{"formula": "tetragonal scheelite bismuth vanadium tetraoxide", "xc": "PET-OMAD-S+D3(BJ) (machine-learned potential)", "average volume per atom [A^3/atom]": 12.3, "experiment": "BiVO4 (Pbcn): volume = 13.51 Å³/atom (diffraction)"}
{"formula": "TiAl2BaO6", "sg": "R3", "case": "R3 order with 67% unlike pairs", "xc": "r²SCAN", "remark": "doubtful", "harmonic average of the effective mass of holes over crystal directions [m0]": 2.243}
{"formula": "Nb2TaHfS8", "sg": "C2/m", "case": "+3% biaxial strain in the (100) plane, other dimensions held", "xc": "HSE06+D3(BJ)", "N(E) within ~0.4 eV of E_F [states/eV per atom]": 0.328}
{"formula": "Cu2CdGeS4", "sg": "C2", "xc": "WC", "computed bandgap energy [eV]": 0.66, "experiment": "Cu2CdGeS4 (orthorhombic wurtzite-like, Pmn21): band gap = 2.05 eV (quoted from earlier experiment)"}
{"formula": "HfTa3Si2Ge2", "sg": "Pm", "xc": "PET-MAD-S 1.6 (machine-learned potential)", "K_0 [GPa]": 174}
{"formula": "FeRe", "sg": "Pmma", "xc": "HSE", "N(E) within ~0.2 eV of E_F [states/eV per atom]": 0.632, "average Fermi velocity [10⁵ m/s]": 5.358}
{"formula": "Ba2Nb5O9", "sg": "P4/mmm", "case": "+2% biaxial strain in the (001) plane", "xc": "WC", "N(E) within ~0.4 eV of E_F [states/eV per atom]": 0.216}
{"formula": "CaAsO3", "sg": "R-3", "xc": "Hartree-Fock", "threshold energy for strong absorption (10 per micrometer) [eV]": 10.13, "spectral reflectance at 589 nm [%]": 8.123, "n(589 nm)": 1.797, "589 nm extinction coefficient": 0.000, "n(193 nm)": 1.922, "193 nm extinction coefficient": 0.000}
{"formula": "NiCuO2", "sg": "Pmmm", "case": "+1% uniaxial strain along [010]", "xc": "HISS", "N(E) within ~0.4 eV of E_F [states/eV per atom]": 0.204}
{"formula": "Sn4SSe6Te", "sg": "P3m1", "xc": "HSE06+D3(BJ)", "ΔE_f [eV atom⁻¹]": -0.41}
{"formula": "C4H9NO4Se", "sg": "Pc", "case": "at 3 GPa", "xc": "rVV10", "remark": "doubtful: the cell isn't fully relaxed", "average volume per atom [A^3/atom]": 8.7}
{"formula": "tetragonal CHN", "sg": "I4mm", "case": "at 4 GPa", "xc": "HSE06+D3", "relative volume variation [%]": -25.84}
{"formula": "Cs5RbAs2", "sg": "P3m1", "xc": "MACE-MPA-0 (machine-learned potential)", "K_0 [GPa]": 10}
{"formula": "rock-salt GaP", "sg": "Fm-3m", "xc": "r²SCAN", "average volume per atom [A^3/atom]": 16.8, "experiment": "GaP (F-43m): volume = 20.24 Å³/atom (diffraction)"}
{"formula": "Hg2GeSe4", "sg": "I-42m", "xc": "GLLB-SC", "conduction-band effective mass [m0]": 0.12}
{"formula": "Cs2NaFeF6", "sg": "Fm-3m", "xc": "MACE-MPA-0 (machine-learned potential)", "longitudinal wave velocity of the polycrystalline aggregate [km s⁻¹]": 3.776, "transverse elastic wave velocity in the polycrystal [km s⁻¹]": 2.027, "elastic-constant Debye temperature T_D [K]": 257.2}
{"formula": "In2AlCu3Rh6", "sg": "C2/m", "xc": "GGA-PBEsol", "remark": "without LO-TO splitting", "highest optical phonon frequency at Γ [1/cm]": 350}
{"formula": "cubic double perovskite strontium aluminum tantalate", "xc": "mBJ", "remark": "doubtful", "harmonic average of the effective mass of holes over crystal directions [m0]": 1.299}
{"formula": "HgCd4S4Te", "sg": "Imm2", "xc": "Stillinger-Weber (force field)", "lowest q = 0 optical phonon frequency ν_opt (minus sign if imaginary) [1/cm]": 50.36}
{"formula": "Ru5AgCo4", "sg": "P4/mmm", "xc": "r²SCAN", "remark": "doubtful", "average volume per atom [A^3/atom]": 12.8}
{"formula": "InS (indium(II) sulfide)", "sg": "Pnnm", "case": "+1.5% shear strain between [010] and [001]", "xc": "GGA-PBEsol", "computed bandgap energy [eV]": 0.80, "experiment": "unstrained InS (orthorhombic, Pnnm): band gap = 2.07 eV (4.2 K)"}
{"formula": "SnTi7", "sg": "I4/mmm", "xc": "GGA-PBEsol", "transverse elastic wave velocity in the polycrystal [km s⁻¹]": 2.140, "elastic-constant Debye temperature T_D [K]": 279.7}
{"formula": "Ti2LaBaO6", "sg": "P4/mmm", "xc": "TASK", "N(E) within ~0.2 eV of E_F [states/eV per atom]": 0.279}
{"formula": "In3VO6", "sg": "R3", "case": "spins ferromagnetic", "xc": "HSE", "maximum local spin moment [μB]": 1.846}